DFT results

Within rSCAN, BaSn2PAs in P4mm (remark: doubtful) is found to have a DOS within ~0.2 eV of EF of 0.400 states/eV per atom.

mohite (dicopper tin trisulfide) (-2% isotropic strain within the (001) plane) was studied in PET-MAD-S 1.6 (machine-learned potential), where its ΔE vs. the undeformed cell equals 6.936 meV atom⁻¹ and its ⟨σ∥⟩ (tension positive) equals -2.802 GPa.

Measurements on unstrained TiO2 (I41/amd) find a volume of 11.36 Å³/atom (diffraction). Within rigid-ion Morse (force field), anatase titanium dioxide in I4_1/amd (uniaxially strained by -1% along [001]) is found to have a volume of 11 Å³ per atom.

As measured, ScF3 (Pm-3m) has a volume of 16.15 Å³/atom (300 K, diffraction). Within PET-MAD-S 1.6 (machine-learned potential), ScF3 (scandium fluoride) in Pm-3m is found to have a volume of 16 Å³ per atom.